Calculated properties

Q: What does GGA-PBE give for tetragonal ordered Ba0.5Ca0.5TiO3 (P4/mmm)?
A: The calculated Eg^dir is 2.083 eV.

Measurements on PbTe (Fm-3m) find a smallest direct gap of 0.32 eV (rocksalt, 300 K).
Q: What does HSE06 give for rock-salt PbTe?
A: The calculated Eg^dir is 1.232 eV.

Q: What does PBE+D3(BJ) give for Si2N2O (Cmc21) (+2% uniaxial strain along [100])?
A: The calculated Eg^dir is 4.747 eV.

Q: What does LDA give for triclinic BiSbO4 (P-1) (at 5 GPa)?
A: The calculated Eg^dir is 1.894 eV.

Task: estimate the HSE06@PBE result for CdZn2Te3 (C2221) (+2.25% biaxial strain in the (100) plane).
Answer: calculated Eg^dir 1.573 eV

Experimentally, ZnIn2Se4 (alloy, I-42m) has a smallest direct gap of 1.82 eV.
Task: estimate the r2SCAN+D3(BJ) result for ZnIn2Se4 (Fd-3m).
Answer: calculated Eg^dir 0.648 eV

Q: What does revPBE give for monoclinic MgCdZn4O6 (P2/m) (+1.6% biaxial strain in the (001) plane)?
A: The calculated Eg^dir is 1.087 eV.

Task: estimate the HSEsol result for rhombohedral GeTiO3 (R-3) (-3% biaxial strain in the (0001) plane).
Answer: calculated Eg^dir 2.476 eV